Computed values

When K3B6O10Br in R3m is calculated with BEEF-vdW, the theoretical band gap is 5.32 eV.

We ran PBEsol on CaC2-type strontium carbide and found that its theoretical band gap is 1.42 eV.

When rock salt sodium iodide is calculated with HSE06, the theoretical band gap is 4.65 eV. Experiment gives it a band gap of 5.86 eV.

We ran HSE06+D3 on cubic silicon tetraiodide (SiI4) in Pa-3, cubic and found that its theoretical band gap is 3.68 eV.

We ran optB86b-vdW on sphene (calcium titanium silicate) in C2/c, monoclinic and found that its theoretical band gap is 3.04 eV.

When triclinic Cs2In2Te6O16 in P-1, triclinic is calculated with HSE06, corrected for spin-orbit coupling, the theoretical band gap is 4.41 eV.

When orthorhombic In2Eu3P4 in Pnnm, orthorhombic is calculated with B3LYP, the theoretical band gap is 0.85 eV. In the lab, it shows a band gap of 0.45 eV (orthorhombic, 298 K).

We ran PBEsol on orthorhombic yttrium orthoaluminate (YAlO3) in Pnma, orthorhombic and found that its theoretical band gap is 5.65 eV.

We ran HSE06 on Ga4SnSe7 in Pc (on the r2SCAN+rVV10 structure) and found that its theoretical band gap is 2.58 eV. When Ga4SnSe7 (Pc) is measured, the band gap is 2.55 eV.

When claudetite (As2O3) in P21/c (on the r2SCAN+rVV10 structure) is calculated with r2SCANh, the theoretical band gap is 4.94 eV. Experiment gives it a band gap of 4.0 eV (monoclinic).

When monoclinic rhodium silicide (RhSi) in P2_1/c, monoclinic is calculated with HSEsol, the theoretical band gap is 0.00 eV.

When β-BiKSe2 is calculated with r2SCAN, corrected for spin-orbit coupling, the theoretical band gap is 0.94 eV. In experiments on it, the band gap is 1.09 eV (powder, diffuse reflectance).